Within r²SCAN+D4, silver indium telluride (AgInTe2) (space group P4/mmm, No. 123) is found to have a volume of 27 Å³/atom. As measured, AgInTe2 (I-42d) has a volume of 33.02 Å³/atom (diffraction). Ga3AlN4 (space group Pm, No. 6) (Pm order with 42% unlike pairs) was studied in LDA (remark: doubtful: it includes the strain energy of another functional's geometry), where its energy relative to the Pm order with 38% unlike pairs equals 0.220 meV/atom. Within rev-vdW-DF2, RhAl3 (space group Pm-3m, No. 221) (-2% uniaxial strain along [111]) is found to have a volume of 14 Å³/atom. LiCuInS3 (space group Imm2, No. 44) (at 1.5 GPa) was studied in PBE, where its density of states within about 0.2 eV of the Fermi level equals 0.404 states/eV per atom. 1T-platinum diselenide (space group P-3m1, No. 164) was studied in rev-vdW-DF2 (remark: doubtful), where its density of states within about 0.2 eV of the Fermi level equals 0.241 states/eV per atom and its mean Fermi velocity equals 3.971 10⁵ m/s. Within PBEsol, KScCo2O6 (space group P4/mmm, No. 123) (on the lattice of KYCo2O6) is found to have a density of states within about 0.2 eV of the Fermi level of 0.537 states/eV per atom, a spin polarisation near the Fermi level of -41.70 % and a largest spin moment on one atom of 1.179 μB. AgAu4In (space group P-6m2) was studied in BLYP, where its formation energy equals 0.0 eV/atom. ZnTe (space group F-43m) was studied in PBE+D3(BJ), where its Poisson's ratio (Hill average) equals 0.321, its longitudinal speed of sound in a polycrystal equals 3.653 km/s, its transverse speed of sound in a polycrystal equals 1.876 km/s and its elastic Debye temperature equals 203.0 K. Experimentally, ZnTe (F-43m) has a Poisson's ratio of 0.3, a longitudinal speed of sound of 3.8 km/s (298 K) and a Debye temperature of 223 K (zincblende, from elastic constants, low-temperature limit). germanium dioxide (GeO2) (space group C2/c, No. 15) (+1% biaxial strain in the (001) plane, other dimensions held) was studied in PET-OMAD-S (machine-learned potential), where its energy relative to the unstrained cell equals 0.687 meV/atom and its mean in-plane stress, positive in tension equals 0.692 GPa. NbMoCo10 (space group R-3) was studied in PBEsol (remark: doubtful), where its magnetic moment equals 0.9 μB/atom. Si3C2Ge (space group P3m1) was studied in PBEsol, where its density of states within about 0.2 eV of the Fermi level equals 0.206 states/eV per atom. PtNiCu6 (space group P4/mmm, No. 123) (+4.5% biaxial strain in the (001) plane, other dimensions held) was studied in EAM (force field), where its energy relative to the unstrained cell equals 34.24 meV/atom and its mean in-plane stress, positive in tension equals 8.603 GPa. Within PBE, AuAgIn (space group R3m, No. 160) (remark: doubtful: it includes the strain energy of another functional's geometry) is found to have a formation energy of 0.0 eV/atom. SnGeO4 (space group Cmmm, No. 65) (+1.6% uniaxial strain along [100]) was studied in rev-vdW-DF2, where its energy relative to the unstrained cell equals 2.755 meV/atom and its uniaxial stress, positive in tension equals 4.847 GPa. SnGe2SiO8 (space group Cmm2, No. 35) (+2% biaxial strain in the (001) plane, other dimensions held) was studied in PBE, where its hole mass (harmonic mean over directions) equals 1.493 m_e, its energy relative to the unstrained cell equals 8.795 meV/atom and its mean in-plane stress, positive in tension equals 7.157 GPa. Ga6PAs5 (space group Cm, No. 8) was studied in PBEsol, where its theoretical band gap equals 0.6 eV.